DFT results

Task: estimate the DFT (LDA) result for Ag1 C4 Cu1 N6 (Amm2) (+2% biaxial strain in the (001) plane).
Answer: computed energy band gap 2.3 eV

Task: estimate the HSE12 result for Al6 Rh5 Ru1 (Cmmm).
Answer: computed energy band gap 0.0 eV

Q: What does PBEsol+DMFT give for Co1 Ni2 Se4 (C2/m) (+0.5% biaxial strain in the (010) plane)?
A: The computed energy band gap is 0.0 eV.

Q: What does vdW-DF-cx give for Hg1 V1 (R3̄m) (remark: not the ground state)?
A: The computed energy band gap is 0.0 eV.

Task: estimate the rVV10 result for C4 Cl4 S3 (P1̄) (at 1 GPa).
Answer: computed energy band gap 1.4 eV

Q: What does DFT-HSE06 give for La3 Lu1 O9 Sc2 (P3m1)?
A: The computed energy band gap is 4.5 eV.

Task: estimate the DFT-PBEsol result for CeBiTe (P4/nmm) (-1.5% biaxial strain in the (100) plane).
Answer: computed energy band gap 0.0 eV

Q: What does HSE06+D3 give for I6 Na1 Ta1 (C2/m) (+1% biaxial strain in the (010) plane)?
A: The computed energy band gap is 1.8 eV.

Task: estimate the TPSSh result for Ge3 Pb1 S1 Se3 (Cm).
Answer: computed energy band gap 0.5 eV

Task: estimate the DFT-HSE06 result for orthorhombic antiperovskite Ba₃GeO.
Answer: computed energy band gap 0.7 eV
When Ba3GeO (Pnma) is measured, the band gap is 0.58 eV (orthorhombic inverse perovskite, ceramic, 300 K, diffuse reflectance).

Task: estimate the DFT-r2SCAN result for Ge1 In4 Sc5 (P4/mmm) (+3% biaxial strain in the (110) plane, other dimensions held).
Answer: computed energy band gap 0.0 eV

Q: What does DFT-HSE06 give for Mg3BN3 (P4/mmm) (+0.75% biaxial strain in the (100) plane)?
A: The computed energy band gap is 1.3 eV.

Task: estimate the DFT-HSE06 result for Li1 O6 Ru1 Y2 (P2₁/c) (on the lattice of LiLa2RuO6).
Answer: computed energy band gap 2.4 eV

Q: What does HSE12s give for Co1 Ir1 Zr2 (R3̄m)?
A: The computed energy band gap is 0.0 eV.

Q: What does MS1 give for In2Al5P5Sb2 (R3m) (+3% uniaxial strain along [11-20])?
A: The computed energy band gap is 0.5 eV.

Task: estimate the DFT-r2SCAN result for Si3Ge5 (R3m) (+3% biaxial strain in the (0001) plane, other dimensions held).
Answer: computed energy band gap 0.3 eV

Task: estimate the SCAN+rVV10 result for Ga1 In2 S1 (Cmcm) (-3% biaxial strain in the (010) plane).
Answer: computed energy band gap 0.0 eV

Task: estimate the LDA+SOC result for Cd1 F6 Mo1 (R3̄) (-1.6% biaxial strain in the (0001) plane).
Answer: computed energy band gap 0.0 eV

Q: What does DFT-HSE06 give for Cl7 I1 Mo2 O2 (P1) (at 0.5 GPa)?
A: The computed energy band gap is 1.2 eV.

Q: What does HSE06@PBE give for Cd1 Mg1 O4 Zn2 (Pm) (+2% biaxial strain in the (010) plane, other dimensions held)?
A: The computed energy band gap is 2.3 eV.

Task: estimate the DFT-HSE06 result for TeOBr4 (I4/m).
Answer: computed energy band gap 1.0 eV

Task: estimate the DFT-HSE06 result for Ag1 Ca4 N2 Sn1 (Amm2).
Answer: computed energy band gap 0.0 eV

Q: What does HSE06+D3 give for C₁₈H₄Cl₄N₄S₄ (P1̄) (at 1.5 GPa)?
A: The computed energy band gap is 1.8 eV.

Q: What does DFT-r2SCAN give for Mn3HgS4 (Pmm2) (on the lattice of Cd3HgS4)?
A: The computed energy band gap is 0.5 eV.

Q: What does DFT-PBEsol give for Pt4 W1 (I4/m) (+2.4% biaxial strain in the (110) plane)?
A: The computed energy band gap is 0.0 eV.

Q: What does MS-PBEl give for Hf2NbTe6 (P-31m) (P-31m order with 67% unlike pairs)?
A: The computed energy band gap is 0.0 eV.

Task: estimate the DFT-HSE06 result for Zr4HgC2Bi (P-6m2).
Answer: computed energy band gap 0.0 eV

Q: What does HSE06+D3 give for C17 Fe5 O16 Pd1 (P1̄)?
A: The computed energy band gap is 2.5 eV.

Task: estimate the DFT-HSE06 result for Lu3Bi3Al2N (Fmm2).
Answer: computed energy band gap 0.0 eV

Q: What does HISS give for ordered Mg₀.₂₅Zn₀.₇₅Po (P4̄3m)?
A: The computed energy band gap is 1.1 eV.

Q: What does TM give for Ba1 Cr1 O4 (I4₁/a) (-1.5% uniaxial strain along [100])?
A: The computed energy band gap is 2.6 eV.
In the lab, unstrained Ba1 Cr1 O4 (Pnma) shows a band gap of 2.63 eV.

Q: What does TM give for BaPtBiO6 (P-31c)?
A: The computed energy band gap is 0.0 eV.